First-principles data

cubic AgSe3 (Im-3m, No. 229) | PET-OMat-S (machine-learned potential) | longitudinal sound speed in the polycrystalline material: 3.744 km s⁻¹ | polycrystalline transverse sound velocity: 1.553 km s⁻¹ | Debye characteristic temperature from elastic data: 188.2 K
hexagonal NbN (P63mc, No. 186) | r²SCAN | longitudinal sound speed in the polycrystalline material: 6.761 km s⁻¹ | polycrystalline transverse sound velocity: 2.791 km s⁻¹ | Debye characteristic temperature from elastic data: 398.6 K [lab value: NbN (hexagonal epsilon-NbN, P63/mmc): longitudinal speed of sound 8.77 km/s (ceramic, 300 K, ultrasonic interferometry), transverse speed of sound 4.91 km/s (ceramic, 300 K, ultrasonic interferometry), Debye temperature 738 K (ceramic, 300 K, from elastic constants, ultrasonic interferometry)]
cubic MgAuAl (F-43m, No. 216) | MACE-MPA-0 (machine-learned potential) | longitudinal sound speed in the polycrystalline material: 3.792 km s⁻¹ | polycrystalline transverse sound velocity: 1.864 km s⁻¹ | Debye characteristic temperature from elastic data: 228.7 K
cubic PdCo3 (Pm-3m, No. 221) | PET-OMat-S (machine-learned potential) | longitudinal sound speed in the polycrystalline material: 5.422 km s⁻¹ | polycrystalline transverse sound velocity: 3.012 km s⁻¹ | Debye characteristic temperature from elastic data: 434.8 K
cubic Li6CdCl8 (Fm-3m, No. 225) | PET-MAD-S 1.6 (machine-learned potential) | longitudinal sound speed in the polycrystalline material: 4.658 km s⁻¹ | polycrystalline transverse sound velocity: 2.701 km s⁻¹ | Debye characteristic temperature from elastic data: 337.1 K
cubic PbGe (F-43m, No. 216), with the lattice vectors of SnGe | MACE-MPA-0 (machine-learned potential) | longitudinal sound speed in the polycrystalline material: 3.552 km s⁻¹ | polycrystalline transverse sound velocity: 1.334 km s⁻¹ | Debye characteristic temperature from elastic data: 147.6 K
cubic Cu (Fm-3m, No. 225) | GFN1-xTB (tight binding) | longitudinal sound speed in the polycrystalline material: 3.580 km s⁻¹ | polycrystalline transverse sound velocity: 1.567 km s⁻¹ | Debye characteristic temperature from elastic data: 218.8 K [lab value: longitudinal speed of sound 5010 m/s (298 K, rolled), transverse speed of sound 2325 m/s, or 2.325 km/s (fcc), Debye temperature 343 K (calorimetric, low temperature)]
NiAs-type AlAs | GGA-PBEsol | longitudinal sound speed in the polycrystalline material: 5.493 km s⁻¹ | polycrystalline transverse sound velocity: 2.842 km s⁻¹ | Debye characteristic temperature from elastic data: 360.9 K [lab value: AlAs (F-43m): longitudinal speed of sound 5.7 km/s (approximate, derived from GaAs/AlAs superlattice line frequencies with elastic model, along growth axis, Raman folded acoustic phonons), Debye temperature 416 K (single crystal)]
SnSe (P63/mmc) | r2SCAN+rVV10 | longitudinal sound speed in the polycrystalline material: 3.724 km s⁻¹ | polycrystalline transverse sound velocity: 1.997 km s⁻¹ | Debye characteristic temperature from elastic data: 221.3 K [lab value: SnSe (Pnma): transverse speed of sound 1250 m/s (ultrasonic pulse echo); SnSe (orthorhombic distorted rock salt, Pnma): Debye temperature 188 K (300 K); SnSe (α, Pnma): longitudinal speed of sound 2717 m/s]
rock-salt CdTe (Fm-3m) | PET-OMAD-S (machine-learned potential) | longitudinal sound speed in the polycrystalline material: 3.220 km s⁻¹ | polycrystalline transverse sound velocity: 1.670 km s⁻¹ | Debye characteristic temperature from elastic data: 185.7 K [lab value: CdTe (cubic, F-43m): Debye temperature 162 K (300 K); CdTe (zincblende, F-43m): longitudinal speed of sound 3.4 km/s (300 K), transverse speed of sound 1.7 km/s (300 K)]
cubic CaSiO3 (Pm-3m, No. 221), with the lattice vectors of PbSiO3 | MACE-MPA-0 (machine-learned potential) | longitudinal sound speed in the polycrystalline material: 7.720 km s⁻¹ | polycrystalline transverse sound velocity: 4.841 km s⁻¹ | Debye characteristic temperature from elastic data: 719.7 K [lab value: unstrained CaSiO3 (wollastonite, P-1): longitudinal speed of sound 7.48 km/s, transverse speed of sound 4.26 km/s, Debye temperature 594 K (from elastic constants)]
cubic Ca3NAs | MACE-MPA-0 (machine-learned potential) | longitudinal sound speed in the polycrystalline material: 6.271 km s⁻¹ | polycrystalline transverse sound velocity: 3.798 km s⁻¹ | Debye characteristic temperature from elastic data: 448.4 K
rock salt SnS (Fm-3m, No. 225) | r²SCAN | longitudinal sound speed in the polycrystalline material: 4.508 km s⁻¹ | polycrystalline transverse sound velocity: 2.557 km s⁻¹ | Debye characteristic temperature from elastic data: 291.5 K [lab value: SnS (Pnma): longitudinal speed of sound 3715 m/s (ultrasonic pulse echo), transverse speed of sound 1.701 km/s (ultrasonic pulse echo), Debye temperature 198 K (from elastic constants, ultrasonic pulse echo)]
cubic AlP (F-43m, No. 216), with the lattice vectors of AlAs | MACE-MPA-0+D3(BJ) (machine-learned potential) | longitudinal sound speed in the polycrystalline material: 7.622 km s⁻¹ | polycrystalline transverse sound velocity: 4.603 km s⁻¹ | Debye characteristic temperature from elastic data: 534.5 K [lab value: unstrained AlP (F-43m): Debye temperature 687 K (300 K)]
cubic PdRh3 (Pm-3m, No. 221) | PET-OMat-S (machine-learned potential) | longitudinal sound speed in the polycrystalline material: 5.460 km s⁻¹ | polycrystalline transverse sound velocity: 2.935 km s⁻¹ | Debye characteristic temperature from elastic data: 401.7 K
Sc3GaC (Pm-3m) | PET-OMAD-S (machine-learned potential) | longitudinal sound speed in the polycrystalline material: 7.034 km s⁻¹ | polycrystalline transverse sound velocity: 4.408 km s⁻¹ | Debye characteristic temperature from elastic data: 557.6 K